First-principles data

Task: estimate the r²SCAN+U+rVV10 result for rhombohedral Cr4Si3F24 (R-3, No. 148).
Answer: density ρ 3.67 g cm⁻³ and signed distance to the hull of all other phases (positive above) 54 meV/atom

Task: estimate the r²SCAN result for orthorhombic Nb2HfZnN4 (Pnnm, No. 58).
Answer: formation energy per atom -1.3 eV/atom

Task: estimate the r²SCAN result for GdAg2Cd4 (I4/mmm).
Answer: maximum local magnetic moment 7.22 μB, magnetisation μ_0M 0.00 T, absolute value of the spin polarization at E_F 0.0 % and FM stabilisation energy against the most favourable competing order -10 meV per magnetic atom

Q: What does HSE give for hexagonal ordered K0.5Li0.5BeAs (P63/mmc, No. 194)?
A: The calculated electronic band gap is 1.9 eV.

Q: What does r²SCAN give for hexagonal Sn2InCo3 (P6/mmm, No. 191)?
A: The density ρ is 8.52 g cm⁻³, the cohesive energy is 3.79 eV/atom and the electronic DOS g(E_F) is 0.35 per eV per atom.

Q: What does DD-r²SCANH give for tetragonal lithium magnesium orthosilicate (I-42m, No. 121)?
A: The excess of the smallest direct bandgap over the fundamental bandgap at the DD-r2SCANH level is 0.41 eV.

Task: estimate the r²SCAN result for Sr3N2 (P-3m1).
Answer: mean atomic volume 25 Å^3/atom

When LiMn2O4 (Fd-3m) is measured, the volume is 9.98 Å³/atom (diffraction).
Task: estimate the r²SCAN result for tetragonal lithium manganese oxide.
Answer: mean atomic volume 10 Å^3/atom

Task: estimate the r²SCAN+rVV10 result for tetragonal RbBr5 (P4bm, No. 100).
Answer: mean atomic volume 33 Å^3/atom

Task: estimate the r²SCAN+rVV10 result for trigonal AlSrLiSb2 (P3m1, No. 156).
Answer: density ρ 4.37 g cm⁻³, signed distance to the hull of all other phases (positive above) 41 meV/atom and cohesive energy 3.34 eV/atom

Task: estimate the GGA-PBE result for orthorhombic RuTa5B4 (Pmm2, No. 25).
Answer: mean atomic volume 12 Å^3/atom

Q: What does r²SCAN+U give for orthorhombic AlFeN2F6 (Ima2, No. 46)?
A: The maximum local magnetic moment is 4.11 μB, the magnetisation μ_0M is 0.00 T and the FM stabilisation energy against the most favourable competing order is -41 meV per magnetic atom.